Computed values

SevenNet-0+D3(BJ) (machine-learned potential) gives ordered Na0.125Li0.875F (Fm-3m) a volume of 8.6 Å3/atom. DFT-r2SCAN gives TaTiGe2Si2 (C2) a volume of 15.1 Å3/atom. PET-OMat-S (machine-learned potential) gives Pb3Se2Te (Immm) a volume of 31.8 Å3/atom. MACE-MPA-0 (machine-learned potential) gives face-centered cubic lead a volume of 31.3 Å3/atom. Experiment gives Pb (Fm-3m) a volume of 30.32 Å³/atom (diffraction). SevenNet-l3i5 (machine-learned potential) predicts that yttrium tantalate (F222) has a volume of 15.1 Å3/atom. In experiments on YTaO4 (P2/c), the volume is 12.22 Å³/atom (diffraction). MACE-MPA-0 (machine-learned potential) predicts that PbSeO3 (P21/m) has a volume of 17.1 Å3/atom. Experimentally, PbSeO3 (P21/m) has a volume of 15.93 Å³/atom (diffraction). DFT-PBEsol gives In4N3As (Cm) a volume of 18.2 Å3/atom. SevenNet-l3i5 (machine-learned potential) gives MgBeO2 (P3m1) a volume of 9.6 Å3/atom. DFT-PBEsol gives Cu3Co2 (Immm) a volume of 10.9 Å3/atom. SevenNet-0 (machine-learned potential) gives Sc2GaPO7 (Cm) a volume of 12.6 Å3/atom. MACE-MPA-0 (machine-learned potential) gives alpha-quartz SiO2 (P3221) a volume of 13.4 Å3/atom. In experiments on SiO2 (P3221), the volume is 12.55 Å³/atom (diffraction). DFT-PBE predicts that Ti3CN2 (P-3m1) has a volume of 9.8 Å3/atom.